Computed values

Crystal	Symmetry	System	Theory	Remark	Result	experiment
orthorhombic intermetallic Ca$_2$MgPd$_2$	#71	-	RPBE	-	a-axis lattice constant 4.3957 Å; unit cell dimension b 6.0339 Å; lattice parameter c 9.078 Å	-
hexagonal Na	#194	-	r2SCAN	-	a-axis lattice constant 3.764 Å; lattice parameter c 6.146 Å	a = 3.767, c = 6.154 Å (α, hP2, below 36 K)
La-substituted Ga$_{0.75}$Sc$_{0.25}$N in the layered hexagonal phase, kept flat, with La at 4.17% cation-site occupancy	-	stress-free, one quasi-random Ga34Sc12La2N48 cell	LDA	not checked against measurements	unit-cell parameter a 3.425 Å; lattice constant c 4.577 Å	-
Heusler LuNi$_2$Sn	-	-	PBEsol	-	a-axis lattice constant 6.307 Å	a = 6.345 Å (diffraction)
Mn-substituted polar orthorhombic Hf$_{0.5}$Zr$_{0.5}$O$_2$ with Mn on 9.38% of cation sites and 4.69% of the O sites vacant to compensate it	-	stress-free, one quasi-random Zr15Hf14Mn3O61 cell	r2SCAN+rVV10	not checked against measurements	unit-cell parameter a 5.213 Å; cell length b 5.048 Å; lattice constant c 5.077 Å	-
Ruddlesden-Popper Sr3Ti2O7 with 4 Ba for Sr in 2 formula units	-	lowest arrangement found, stress-free, space group I4/mmm, the ideal Ruddlesden-Popper cell's axes a ≤ b	LDA	not checked against measurements	cell parameter a 3.908 Å; unit-cell dimension b 3.908 Å; lattice parameter c 20.809 Å; volume per formula unit 158.91 Å³; average bond angle at anions shared by neighboring octahedra 178.2 °	-
wurtzite GaN with Zn on 8.33% of the cation sites and Hf on 8.33% of the cation sites	-	stress-free, one quasi-random Ga40Zn4Hf4N48 cell	PBEsol	not checked against measurements	unit-cell parameter a 3.224 Å; lattice constant c 5.200 Å	-
wurtzite GaN with La on 8.33% of the cation sites	-	(0001) film at +3% biaxial strain, one quasi-random Ga44La4N48 cell	PBEsol	not checked against measurements	unit-cell parameter a 3.350 Å; lattice constant c 5.158 Å	-